First-principles data

## stannite-type Cu2ZnSnSe4
r2SCAN+rVV10 results
remark: without LO-TO splitting
top optical phonon: 232 cm⁻¹
expt.: Cu2ZnSnSe4 (I-4): highest zone-centre phonon = 236 cm⁻¹ (powder, Raman)

## scheelite SrWO4
r2SCAN, harmonic results
remark: without LO-TO splitting
top optical phonon: 933 cm⁻¹
expt.: highest zone-centre phonon = 921 cm⁻¹ (room-temperature Raman scattering)

## rhombohedral tin arsenide (Sn4As3) (No. 166)
r2SCANh results
remark: without LO-TO splitting
top optical phonon: 178 cm⁻¹
expt.: Sn4As3 (R3m): highest zone-centre phonon = 178 cm⁻¹ (single crystal, polarized Raman)

## rutile ZnF2 (P42/mnm)
AM05 results
remark: without LO-TO splitting
top optical phonon: 495 cm⁻¹
expt.: highest zone-centre phonon = 522 cm⁻¹ (rutile, B2g Raman)

## tetragonal ruthenium oxide (RuO2) (No. 136)
r2SCAN0 results
remark: without LO-TO splitting
top optical phonon: 826 cm⁻¹
expt.: highest zone-centre phonon = 716 cm⁻¹ (rutile, single crystal, B2g, highest of Raman-active modes only, Raman scattering)

## TiS3 (P21/m)
HSE06+D3 results
remark: without LO-TO splitting
top optical phonon: 589 cm⁻¹
expt.: highest zone-centre phonon = 556 cm⁻¹ (monoclinic, 300 K, Raman spectroscopy)

## inverse spinel NiFe2O4 (No. 74)
HSE06+D3 results
remark: D3 may have made this false; without LO-TO splitting
top optical phonon: 732 cm⁻¹
expt.: NiFe2O4 (inverse spinel, Fd-3m): highest zone-centre phonon = 704 cm⁻¹ (single crystal, 300 K, polarized Raman spectroscopy)

## orthorhombic WTe2
PBEsol results
remark: without LO-TO splitting
top optical phonon: 237 cm⁻¹

## CaF2 (Fm-3m)
revPBE+D3 results
remark: without LO-TO splitting
top optical phonon: 312 cm⁻¹
expt.: highest zone-centre phonon = 323 cm⁻¹ (fluorite, single crystal, 300 K, Raman spectroscopy)

## CuAs2O4 (P42/mbc)
r2SCAN+rVV10 results
remark: without LO-TO splitting
top optical phonon: 785 cm⁻¹
expt.: highest zone-centre phonon = 810 cm⁻¹ (micro-Raman)

## C (Fd-3m)
LDA results
remark: without LO-TO splitting
top optical phonon: 1323 cm⁻¹
expt.: highest zone-centre phonon = 1332 cm⁻¹ (diamond, single crystal, Raman)

## B1 KF
r2SCAN results
remark: without LO-TO splitting
top optical phonon: 193 cm⁻¹
expt.: highest zone-centre phonon = 185.8 cm⁻¹